| Crystal | Symmetry | System | Functional | Remark | Result | experiment |
|---|---|---|---|---|---|---|
| SmCo3B2 | P6/mmm | uniaxial [0001] strain of -1.2% | DFT-PBEsol | - | calculated band gap 0.00 eV | - |
| VWS4 | C2/m | - | PBEsol+DMFT | - | largest lasting moment of a d shell in the paramagnet 0.335 μB; largest instantaneous moment of a d shell 1.817 μB; mass enhancement of the quasiparticles 1.234 | - |
| Ta2V4FeIr | Pm | - | DFT-PBEsol | - | lattice constant a 4.822 Å; lattice constant b 4.780 Å; lattice constant c 4.847 Å; density 12.09 g/cm³; mean distance to the nearest neighbour 2.447 Å; β of the conventional cell 90.11 ° | - |
| Ca6Tl2O | Fm-3m | - | DFT-r2SCAN | - | volume 27.2 Å³/atom | - |
| Sn3SbO4F3 | R3 | - | DFT-HSE06 | - | volume 18.8 Å³/atom | - |
| SiO2 | Ia-3d | +1.5% biaxial strain in the (111) plane | DD-PBE0 | - | calculated smallest direct gap 10.58 eV | unstrained SiO2 (P42/mnm): optical gap = 8.75 eV (single crystal, 290 K, optical absorption threshold) |
| Sr2CaLaNi8 | R3m | P = 12 GPa | BEEF-vdW | - | calculated band gap 0.00 eV | - |
| C7H9N | C2/c | P = 3 GPa | r2SCAN+D3(BJ) | doubtful: the cell isn't fully relaxed | lowest optical phonon at the zone centre (negative if imaginary) 38.98 cm⁻¹ | - |
| Fe2CrCSn | P4/mmm | +1% isotropic strain within the (001) plane | DFT-HSE06 | - | net magnetic moment 1.40 μB/atom | - |
| Mg7MnO8 | P4/mmm | uniaxial [110] strain of +1% | DFT-HSE06 | - | calculated band gap 2.35 eV | - |
| Si2H7NS | Cc | +0.75% isotropic strain within the (001) plane | r2SCAN+rVV10 | - | volume 12.0 Å³/atom | - |
| Mg2Zr2Mn | I4/mmm | -3% axial strain along [110] at fixed cross-section | DFT-r2SCAN | - | calculated band gap 0.00 eV | - |
| vacancy-ordered double perovskite Cs2TeBr6 | Fm-3m | uniaxial [001] strain of +1.5% | DFT-r2SCAN | doubtful | hole mass (harmonic mean over directions) 1.634 m_e | - |
| HfZrV6Ge4 | Amm2 | - | MS-B86bl | - | calculated band gap 0.00 eV | - |
| NbCr3C4 | Pm-3m | -3% biaxial strain in the (001) plane, other dimensions held | PBEsol+DMFT | - | largest lasting moment of a d shell in the paramagnet 0.629 μB; largest instantaneous moment of a d shell 1.982 μB; mass enhancement of the quasiparticles 1.609 | - |
| CeV2 | P6/mmm | - | AM05 | - | density of states within about 0.2 eV of the Fermi level 1.810 states/eV per atom; mean Fermi velocity 2.290 10⁵ m/s | - |